First-principles data

BBe2F2O3Rb in R32, #155, -2.4% biaxial strain parallel to (0001) by DFT-PBEsol => directional harmonic mean hole mass ⟨1/m_h*⟩⁻¹ 1.821 m_0, strain-induced change in total energy 12.16 meV/atom, mean in-plane stress (negative in compression) -6.375 GPa
Pb4SSe3 in P-6m2, #187 by DFT-PBEsol => directional harmonic mean hole mass ⟨1/m_h*⟩⁻¹ 0.236 m_0
3R-MoS2 in R3m, #160 by GFN1-xTB (tight binding) (remark: doubtful: it relaxed to a cell whose proportions differ from the given one's by over 8%) => directional harmonic mean hole mass ⟨1/m_h*⟩⁻¹ 0.993 m_0 [observed: MoS2 (2H, P63/mmc): hole mass = 0.8 m_e (in the basal plane, 20 K, ARPES)]
CuGaSSe in Cc, #9, -1.2% biaxial strain parallel to (100) by RPBE => directional harmonic mean hole mass ⟨1/m_h*⟩⁻¹ 0.252 m_0, strain-induced change in total energy 2.328 meV/atom, mean in-plane stress (negative in compression) -1.410 GPa